Simulation summary

compound, symmetry, case, expt., method, remark, result
ordered InAl0.5Ga0.5O3, R3, -1% biaxial strain parallel to (0001), -, DFT-PBEsol, -, unit-cell edge length a 5.157 Å; c-axis lattice parameter 13.70 Å; volumetric mass density 6.666 g/cm³; ⟨dNN⟩ 1.948 Å; shortest bond length from Ga to its first coordination sphere 1.937 Å; distance from Ga to its farthest first-shell neighbor 2.084 Å
Hf2Si3C5, R3m, +1% biaxial strain in the (0001) plane, -, PET-OMat-S (machine-learned potential), -, atomic volume 12.9 A^3/atom
Fe4Pt3Pd, Cmmm, -0.5% biaxial strain parallel to (010), -, DFT-PBE, -, unit-cell edge length a 5.419 Å; b 10.92 Å; c-axis lattice parameter 3.747 Å; volumetric mass density 13.71 g/cm³; ⟨dNN⟩ 2.683 Å; shortest bond length from Pd to its first coordination sphere 2.689 Å
InTe, -, two-dimensional crystal, -, HSE06@PBE, -, IP 5.77 eV
Pt3Ge2, Cmcm, -, Pt3Ge2 (Pnma): volume 15.83 Å³/atom (diffraction), SevenNet-0 (machine-learned potential), -, atomic volume 16.6 A^3/atom
GeZn3O4, P3m1, -, -, SevenNet-0 (machine-learned potential), -, E_form -1.29 eV atom⁻¹
Ge2NCl, -, "two-dimensional crystal, biaxial in-plane strain ε = +1%", -, DFT (LDA), -, electron affinity 4.28 eV
TlI, -, two-dimensional crystal, -, DFT (LDA), without LO-TO splitting, top zone-centre optical mode 93 1/cm
HInO2, Pmn21, -, volume 9.80 Å³/atom (diffraction), r²SCAN+D4, -, atomic volume 10.0 A^3/atom
Sn4Ge3Si3, Imm2, -0.75% uniaxial strain along [001], -, DFT-PBE, -, E(ε) − E(0) 0.323 meV per atom; uniaxial tensile stress (negative in compression) -0.488 GPa
ordered WSe1.75S0.25, Cm, "(001)-plane biaxial strain: -3%, cell clamped out of plane", -, PBE0@PBE, -, calculated electronic band gap 1.70 eV
InGaAlSb3, P3m1, -, -, LAK, -, atomic volume 32.9 A^3/atom
HfZrTiN3, C2, -, -, DFT-PBEsol, -, DOS within ~0.4 eV of EF 0.377 states/eV per atom
SrAgSF, P4/nmm, under uniaxial strain of -3.6% in the [001] direction, -, HSE06@PBE, -, calculated smallest direct gap 2.404 eV
CsLuS2, R-3m, -, -, PET-OMat-S (machine-learned potential), -, atomic volume 28.1 A^3/atom
Cu2BC2, I4/mmm, -, -, DFT-PBE, -, DOS within ~0.2 eV of EF 0.321 states/eV per atom